## CsCl-type TaMo, +0.5% biaxial strain in the (111) plane
SevenNet-l3i5 (machine-learned potential) results
remark: without LO-TO splitting
ω_max(Γ): 160 cm⁻¹

## EuPb3 (Pm-3m)
PBEsol results
remark: not the ground state
softest optical mode frequency at q = 0 (negative if unstable): 45.23 cm⁻¹

## Ga2CS (R3m)
PET-OMat-S (machine-learned potential) results
C44: 36.87 GPa

## O4 V1 W1 (P2/m, #10), +1.5% uniaxial strain along [001], other dimensions held
PBE results
net magnetic moment μ: 0.00 Bohr magnetons per atom

## Li2ZrWO6 (R3), -1.5% biaxial strain in the (0001) plane
SevenNet-0+D3(BJ) (machine-learned potential) results
E_strained − E_unstrained: 3.012 meV atom⁻¹
average in-plane stress (tensile positive): -2.971 GPa

## V2N (I41/amd)
MACE-MPA-0 (machine-learned potential) results
mean atomic volume: 10.7 Å^3/atom

## LiGaO2 (lithium gallate) (P3m1, #156)
PBE results
mean atomic volume: 11.2 Å^3/atom
measured: LiGaO2 (Pna21): volume 10.75 Å³/atom (diffraction)

## Al3 Cd1 Pd2 (Fmm2, #42), on the lattice of Pd2InAl3
PBEsol results
nearest-neighbor distance averaged over all atoms: 2.620 angstrom
average distance from the Cd site to its 15 nearest neighbors: 3.090 angstrom

## Cd4 Se1 Te6 Zn3 (Cm, #8)
PBE results
remark: doubtful: it includes the strain energy of another functional's geometry
ΔEf: -0.47 eV per atom

## B2 In1 N3 (Cmcm, #63)
SevenNet-0 (machine-learned potential) results
remark: doubtful: it includes the strain energy of another functional's geometry
ΔEf: -0.42 eV per atom

## Ge2 O6 Si1 Zr1 (P4/mmm, #123)
LDA results
mean atomic volume: 11.4 Å^3/atom

## FeGe2 (iron digermanide) (Fmmm, #69)
PBEsol results
electronic density of states near the Fermi level (within about 0.4 eV): 0.465 states/eV per atom
largest local spin magnetic moment μ_spin: 1.283 μB
measured: FeGe2 (tetragonal Al2Cu type, I4/mcm): ordered moment 1.2 μB (for Fe)

## Al1 In7 P3 Sb5 (P3m1, #156)
PET-OMat-S (machine-learned potential) results
softest optical mode frequency at q = 0 (negative if unstable): 18.24 cm⁻¹

## S1 Ta1 Te1 (P-6m2, #187)
r2SCAN+rVV10 results
electronic density of states near the Fermi level (within about 0.2 eV): 1.022 states/eV per atom

## Mg3ZnO4 (Pm-3m)
PW91 results
computed Eg (direct): 3.471 eV

## Li1 Mn1 S2 (R-3m, #166), -2.25% biaxial strain in the (10-10) plane, other dimensions held
PET-OMat-S (machine-learned potential) results
remark: not the ground state
E_strained − E_unstrained: 5.907 meV atom⁻¹
average in-plane stress (tensile positive): -2.689 GPa

## Ag3Ni3Sn2 (P-6m2)
MACE-MPA-0 (machine-learned potential) results
mean atomic volume: 16.1 Å^3/atom

## Cu1 In2 (Fm-3m, #225), +0.8% uniaxial strain along [001]
LDA results
electronic density of states near the Fermi level (within about 0.2 eV): 0.328 states/eV per atom
average Fermi velocity: 12.95 10⁵ m/s
E_strained − E_unstrained: 0.509 meV atom⁻¹
uniaxial normal stress (compression negative): 0.927 GPa

## Hf1 N4 Si2 (R3m, #160), -3% biaxial strain in the (11-20) plane
PBEsol results
average electron effective mass: 0.47 m_0

## Ca1 S8 Ti4 (R-3m, #166), -1% uniaxial strain along [11-20]
PBE results
computed band gap Eg: 0.00 eV

## Pb2ZrTiO6 (P4mm)
PET-MAD-S 1.6+D3(BJ) (machine-learned potential) results
mean atomic volume: 13.6 Å^3/atom

## cubic aluminum nitride (F-43m, #216), +0.75% uniaxial strain along [111]
r2SCAN results
E_strained − E_unstrained: 0.799 meV atom⁻¹
uniaxial normal stress (compression negative): 3.404 GPa

## ScCu2 (I4/mmm)
PBEsol results
electronic density of states near the Fermi level (within about 0.2 eV): 0.389 states/eV per atom
average Fermi velocity: 5.001 10⁵ m/s

## Ni2Si3 (P-3m1), on the lattice of Pt2Si3
PBE results
nearest-neighbor distance averaged over all atoms: 2.480 angstrom
average distance from the Ni site to its 7 nearest neighbors: 2.539 angstrom